monoclinic Ca2NiRuO6 (C2/m) by r²SCAN+U -> formation energy from the elements -2.06 eV/atom
monoclinic sodium cuprate(III) (NaCuO2) (C2/m) by r²SCAN -> formation energy from the elements -1.16 eV/atom
cubic AgAlCr4Se8 (F-43m) by r²SCAN -> formation energy from the elements -0.82 eV/atom
hexagonal Mo3Te4Se2 (P-6m2) by r²SCAN+rVV10 -> formation energy from the elements -0.42 eV/atom
monoclinic BaBi2O4 (C2/m) by r²SCAN+rVV10 -> formation energy from the elements -1.88 eV/atom
Ba3CaSi2O8 (P-3m1) by r²SCAN -> formation energy from the elements -3.29 eV/atom
tetragonal HgCdTe2 (I-42d) by r²SCAN+rVV10 -> formation energy from the elements -0.33 eV/atom
orthorhombic MoPt2 (Immm) by r²SCAN -> formation energy from the elements -0.39 eV/atom
orthorhombic HgCdS2 (Pna21) by r²SCAN+rVV10 -> formation energy from the elements -0.49 eV/atom
monoclinic GeTaF7 (P21) by r²SCAN+rVV10 -> formation energy from the elements -3.07 eV/atom
LuH3 (P-3c1) by r²SCAN -> formation energy from the elements -0.69 eV/atom
RhSbP (P21/c) by r²SCAN -> formation energy from the elements -0.63 eV/atom
Ag2AlBr5 (C2/c) by r²SCAN+rVV10 -> formation energy from the elements -0.79 eV/atom
Zr2NiAs2 (P63/mmc) by r²SCAN -> formation energy from the elements -1.14 eV/atom
orthorhombic Mg2MnO4 (Cmmm) by r²SCAN+U -> formation energy from the elements -2.59 eV/atom
orthorhombic rubidium magnesium phosphate (RbMgPO4) (Pnma) by r²SCAN -> formation energy from the elements -2.71 eV/atom
monoclinic SrGaTaO5 (C2/c) by r²SCAN -> formation energy from the elements -2.95 eV/atom
monoclinic chromium(II) iodide (CrI2) (C2/m) by r²SCAN+U+rVV10 -> formation energy from the elements -0.57 eV/atom [experimental value: formation enthalpy = -158.2 kJ/mol (monoclinic, 298 K)]
trigonal BiGeSbO6 (P312) by r²SCAN -> formation energy from the elements -1.61 eV/atom
hexagonal GaAlTe2 (P-6m2) by r²SCAN+rVV10 -> formation energy from the elements -0.43 eV/atom
norbergite-type Fe3BO6 by r²SCAN+U -> formation energy from the elements -1.95 eV/atom
rhombohedral Ba3CaIrO6 (R-3c) by r²SCAN -> formation energy from the elements -2.51 eV/atom
orthorhombic gallium(III) sulfide (Ga2S3) (Imm2) by r²SCAN -> formation energy from the elements -0.81 eV/atom [experimental value: Ga2S3 (Cc): formation enthalpy = -516 kJ/mol (298 K, thermochemical tables)]
BaUSi2O8 (Cmcm) by r²SCAN -> formation energy from the elements -3.23 eV/atom